First-principles data

Fr2NbF6 (P-3m1, no. 164), neutral niobium self-interstitial, 27-atom cell by r²SCAN -> DOS within ~0.4 eV of EF 0.632 states/eV per atom
Y3NbRu4 (P4/mmm, no. 123), iridium replacing ruthenium (8-fold site), 1 in 16 by r2SCAN+rVV10 -> DOS within ~0.4 eV of EF 0.439 states/eV per atom
CoSeBr (Pmmn, no. 59), neutral cobalt vacancy, 24-atom cell by r2SCAN+rVV10 -> DOS within ~0.4 eV of EF 0.535 states/eV per atom, DOS spin polarization near EF -0.58 %, net spin magnetic moment per cell 1.417 μB, maximum atom-resolved spin moment 0.488 μB
MnCuO2 (I4122) by rMS-RPBEl -> DOS within ~0.4 eV of EF 0.457 states/eV per atom, DOS spin polarization near EF -64.43 %, maximum atom-resolved spin moment 3.403 μB [lab value: MnCuO2 (triclinic low-temperature crednerite (C-1 setting), P-1): ordered moment 3.03 μB (for Mn, 4 K, neutron powder diffraction)]
Cr2Co (I4/mmm, no. 139), neutral chromium vacancy, 27-atom cell by GGA-PBEsol -> DOS within ~0.4 eV of EF 1.081 states/eV per atom
HfTa5N6 (P-3m1), B substituting for N (site 3 of 3), 1 in 24 by r²SCAN -> DOS within ~0.4 eV of EF 0.307 states/eV per atom
YCu2Sb2S2O4 (I4/mmm, no. 139), phosphorus replacing sulfur, 1 in 8 by r2SCAN+D3(BJ) -> DOS within ~0.4 eV of EF 0.263 states/eV per atom
IrGe4 (P3121, no. 152), yttrium replacing iridium, 1 in 6 by HISS -> DOS within ~0.4 eV of EF 0.209 states/eV per atom
Nb3CrAl2C2 (P3m1, no. 156), indium replacing aluminum (15-fold site), 1 in 8 by GGA-PBEsol -> DOS within ~0.4 eV of EF 0.504 states/eV per atom
NiCu5Al2 (P4/mmm, no. 123), neutral aluminum vacancy (next to 8 Cu and 4 Ni), 32-atom cell by GGA-PBEsol -> DOS within ~0.4 eV of EF 0.390 states/eV per atom
ScTiNi4Al2 (P4/mmm, no. 123), silicon replacing aluminum (14-fold site), 1 in 8 by r²SCAN -> DOS within ~0.4 eV of EF 0.635 states/eV per atom
D88 pentatitanium trisilicide, iron replacing silicon, 1 in 12 by SOGGA11 -> DOS within ~0.4 eV of EF 0.906 states/eV per atom
NbCrN (P4/nmm), Se substituting for N, 1 in 8 by AM05 -> DOS within ~0.4 eV of EF 0.454 states/eV per atom
TaW3GeSi7 (P4mm), Nb substituting for W (next to 10 Si), 8.33% Nb by HSE -> DOS within ~0.4 eV of EF 0.191 states/eV per atom
TaMoS4 (Pmma) by r²SCAN -> DOS within ~0.4 eV of EF 0.432 states/eV per atom
SnAsTe3, phosphorus replacing arsenic in a sheet, 1 in 7 by LDA (remark: doubtful: the cells may differ in a second way, such as a distortion that only some of them made, so their differences needn't come from the stated change) -> DOS within ~0.4 eV of EF 0.431 states/eV per atom